orthorhombic platinum silicide [#62], neutral Si_{i}, 32-atom host supercell by AM05 -> DOS within ~0.4 eV of EF 0.323 states/eV per atom
epsilon-titanium dihydride [#139], O_{H}, 25% O doping by DFT-LDA -> DOS within ~0.4 eV of EF 0.363 states/eV per atom
NaAlTe2 [Amm2] by r²SCAN+rVV10 -> DOS within ~0.4 eV of EF 0.332 states/eV per atom
Au2Mg [#139] by DFT (PBEsol) -> DOS within ~0.4 eV of EF 0.303 states/eV per atom
Pt2Ga3 [#164], Au_{Pt}, substitution level 1/12 by DFT (PBE) -> DOS within ~0.4 eV of EF 0.222 states/eV per atom
Ge3C [#186], neutral Va_{Ge} (next to 1 C), 32-atom host supercell by GFN1-xTB (tight binding) -> DOS within ~0.4 eV of EF 0.160 states/eV per atom
LaIrGe3 [I4mm], Ga substituting for Ge (4-fold site), 16.7% Ga by DFT (r2SCAN) -> DOS within ~0.4 eV of EF 0.300 states/eV per atom
Ti2HfCN2 [#71], Bi_{Ti}, 25% Bi doping by DFT (PBEsol) -> DOS within ~0.4 eV of EF 0.360 states/eV per atom
CaIrS3 [#63] by LDA (VWN) (remark: doubtful) -> DOS within ~0.4 eV of EF 0.595 states/eV per atom
Re4As6S3 [R3m] by DFT (PBE) (remark: doubtful) -> DOS within ~0.4 eV of EF 0.086 states/eV per atom
FeCoNi [#107] by DFT (PBEsol) -> DOS within ~0.4 eV of EF 1.108 states/eV per atom, spin polarization near EF -52.34 %, arithmetic mean of the Voigt and Reuss shear moduli 79.99 GPa, VRH-averaged elastic modulus E 212.9 GPa, elastic tensor component C11 354.4 GPa, elastic tensor component C12 116.2 GPa [observed: FeCoNi (alloy, Fm-3m): Young's modulus = 174 GPa (isotropic average from single-crystal sound velocities); FeCoNi (fcc, Fm-3m): shear modulus = 62.1 GPa]
body-centered tetragonal indium by RPBE -> DOS within ~0.4 eV of EF 0.479 states/eV per atom
cobalt ditelluride [#58], neutral C_{i}, 24-atom host supercell by RPBE -> DOS within ~0.4 eV of EF 0.695 states/eV per atom
Li2PdAl [#216] by BLYP (remark: doubtful) -> DOS within ~0.4 eV of EF 0.379 states/eV per atom
HfSn3Te8, two-dimensional crystal by optB88-vdW -> DOS within ~0.4 eV of EF 0.476 states/eV per atom
LiPtF6 [R-3], neutral Pt-on-Li antisite, 32-atom cell by DFT (PBE) -> DOS within ~0.4 eV of EF 0.548 states/eV per atom